First-principles data

Measurements on KTaO3 (Pm-3m) find a band gap of 3.57 eV (cubic perovskite, electroreflectance). AM05 predicts that perovskite potassium metatantalate has a calculated electronic band gap of 2.00 eV. rVV10 predicts that aurous bromide [Cmme] has a lowest q = 0 optical phonon frequency ν_opt (minus sign if imaginary) of 46.99 1/cm. HSE06 gives SnRuCa [P4/nmm] a lowest q = 0 optical phonon frequency ν_opt (minus sign if imaginary) of 107.7 1/cm. r2SCAN gives Zn₂K₃F₇ [I4/mmm] a formation energy per atom of -2.86 eV/atom. SevenNet-l3i5 (machine-learned potential) predicts that Rh₂Ta [Cmcm] (-3.6% biaxial strain in the (010) plane) (remark: without LO-TO splitting) has a top zone-centre optical mode of 226 1/cm. Experiment gives unstrained Sr2AlTaO6 (Fm-3m) a static permittivity of 12. r2SCAN gives strontium aluminum tantalate [Fm3̄m] (on the lattice of Ba2AlTaO6) a static dielectric constant κ of 37.9. rSCAN predicts that Al₂TiSr₃O₉ [P3̄m1] has a D(E) averaged from about 0.4 eV below to about 0.4 eV above EF of 0.539 states/eV per atom. PET-MAD-S 1.6 (machine-learned potential) predicts that PdMo₂Hf₃ [P4/mmm] has a C44 of 50.40 GPa, a polycrystalline Poisson's ratio ν (Hill average) of 0.351, an aggregate compressional wave velocity VP of 4.007 km/s, a transverse elastic wave velocity in the polycrystal of 1.919 km/s and a Debye temperature (elastic) of 244.6 K. In experiments on unstrained CoPdO2 (delafossite, R-3m), the highest zone-centre phonon is 730 cm⁻¹ (single crystal). MACE-MPA-0 (machine-learned potential) gives delafossite CoPdO₂ [R3̄m] (+1.5% uniaxial strain along [1-100], other dimensions held) (remark: without LO-TO splitting) a top zone-centre optical mode of 509 1/cm. r2SCAN gives Zr₂SbS [R3m] a formation energy per atom of -1.24 eV/atom. PBEsol predicts that Ga₂In₃P₅ [I4̄m2] has a calculated electronic band gap of 0.81 eV. SOGGA11 gives MgPb₃Se₄ [R3̄m] a formation energy per atom of -0.69 eV/atom. r2SCAN gives GaNiIr₂ [P4/mmm] a lowest q = 0 optical phonon frequency ν_opt (minus sign if imaginary) of 73.07 1/cm. r²SCAN+D3(BJ) predicts that V₄TeSe [Imma] has a D(E) averaged from about 0.4 eV below to about 0.4 eV above EF of 0.769 states/eV per atom, a maximum zone-centre vibrational frequency of the computational cell of 331.3 1/cm and a formation energy referenced to the P4/nmm phases of V₂Se and V₂Te of 1.307 meV/atom. PBEsol predicts that Sc₂Te₂O₆ClF [Pm] (remark: without LO-TO splitting) has a top zone-centre optical mode of 811 1/cm. PBEsol predicts that WAg2Ni [Pmmm] (remark: without LO-TO splitting) has a top zone-centre optical mode of 251 1/cm. PBEsol predicts that AlGaIn₂P₃Sb [Cm] has an atomic volume of 24.7 A^3/atom. SOGGA predicts that Cd2MnTe3 [P63mc] (remark: not the ground state) has a formation energy per atom of -0.16 eV/atom. PBE0 gives CrAl₂N₃ [C2/m] (on the lattice of Sc2CrN3) a calculated electronic band gap of 2.98 eV. AM05 predicts that CrHf₂N₃ [Immm] (+1.5% biaxial strain in the (001) plane, other dimensions held) has a D(E) averaged from about 0.2 eV below to about 0.2 eV above EF of 0.320 states/eV per atom, a spin polarization near the Fermi level of -16.85 % and a maximum spin magnetic moment on a single atom of 2.491 μB. mBEEF predicts that Hf₂NaN₃ [P3̄m1] has a formation energy per atom of -1.64 eV/atom. GW (G₀W₀@r²SCAN) predicts that PbGe₄SiN₈ [R3m] has a calculated electronic band gap of 2.05 eV. HSE06 gives Cd₃PtBa [I4mm] a formation energy per atom of -0.45 eV/atom. vdW-DF-C09 predicts that RhMgF₆ [R3̄] has a D(E) averaged from about 0.2 eV below to about 0.2 eV above EF of 0.819 states/eV per atom, a spin polarization near the Fermi level of -93.39 % and a maximum spin magnetic moment on a single atom of 0.627 μB. PBEsol predicts that CaLaNi2Si4 [Amm2] (+1% biaxial strain in the (100) plane) (remark: without LO-TO splitting) has a top zone-centre optical mode of 393 1/cm. DSH+SOC predicts that WYN₃ [R3c] has a calculated electronic band gap of 2.32 eV. PET-OMAD-S (machine-learned potential) gives KNaRb₂H₄ [Cmmm] (remark: without LO-TO splitting) a top zone-centre optical mode of 826 1/cm. HSE06 gives BiTaLi₂O₆ [R3] a calculated electronic band gap of 3.08 eV. TASK predicts that Ba2LaRuO6 [P-1] (remark: not the ground state) has a magnetic moment per atom of 0.30 μB per atom. In experiments on AgCl (Fm-3m), the highest zone-centre phonon is 119 cm⁻¹ (25 K, far-infrared reflection). PET-OMat-S (machine-learned potential) gives silver monochloride [P6₃mc] (remark: without LO-TO splitting) a top zone-centre optical mode of 190 1/cm. CHGNet 0.3.0 (machine-learned potential) gives Fe₂DyO₆ [P3̄1m] a lowest q = 0 optical phonon frequency ν_opt (minus sign if imaginary) of 43.85 1/cm. PBEsol gives Zr₂O [Pnnm] a D(E) averaged from about 0.4 eV below to about 0.4 eV above EF of 0.504 states/eV per atom.